| compound | symmetry | system | theory | remark | result | measured |
|---|---|---|---|---|---|---|
| antiperovskite CNi3Zn | - | - | DFT-PBE | - | density of states within about 0.2 eV of the Fermi level 0.826 states/eV per atom; shear modulus (Hill average) 60.95 GPa; Young's modulus (Hill average) 166.2 GPa; elastic constant C11 359.4 GPa; elastic constant C12 125.1 GPa; elastic constant C44 38.09 GPa | - |
| zinc-blende CdS | F-43m | +0.75% biaxial strain in the (110) plane | DFT-PBEsol | doubtful | mean electronic relative permittivity 6.503; long-wavelength refractive index (mean over directions) 2.550 | unstrained CdS (hawleyite, F-43m): refractive index = 2.5 (at 589 nm); unstrained CdS (zincblende, F-43m): electronic permittivity = 5.27 |
| Na2OSe | P31m | using the Na2SO cell parameters | HSE06@PBE | - | calculated smallest direct gap 2.276 eV | - |
| Mo3NiRu6 | P3m1 | - | PET-OMat-S (machine-learned potential) | - | volume 14 Å³/atom | - |
| Al4Cd | R-3m | ε = +2% along [11-20], all other strain components zero | DFT-PBE | - | density of states within about 0.2 eV of the Fermi level 0.424 states/eV per atom | - |
| BiHf2KO6 | Amm2 | - | HSE06@PBE | - | calculated band gap 5.1 eV | - |
| Mg2SSe | P-4m2 | (001) in-plane biaxial strain of +2% | DFT (LDA) | - | mean electronic relative permittivity 4.484; long-wavelength refractive index (mean over directions) 2.118; birefringence (extraordinary less ordinary index) -0.002 | - |
| HgNi | Pm-3m | - | MACE-MPA-0 (machine-learned potential) | - | volume 16 Å³/atom | HgNi (P4/mmm): volume = 13.98 Å³/atom (diffraction) |
| AgCl6CrCs2 | P-3m1 | - | DFT (LDA) | - | volume 26 Å³/atom | - |
| AuCr4InS8 | F-43m | collinear AFM, moments changing sign from one (001) plane to the next | DFT-r2SCAN | - | largest spin moment on one atom 2.608 μB | - |
| Al2Ti | Fm-3m | - | DFT-PBEsol | - | density 2.906 g/cm³; mean distance to the nearest neighbour 2.664 Å; lattice constant a 6.152 Å; mean distance from the Ti site to its 8 nearest neighbours 2.664 Å | Al2Ti (I41/amd): density = 3.512 g/cm³ (X-ray density) |
| PrAu2Al2 | P4/nmm | -0.75% biaxial strain in the (110) plane | DFT-PBEsol | - | volume 20 Å³/atom | - |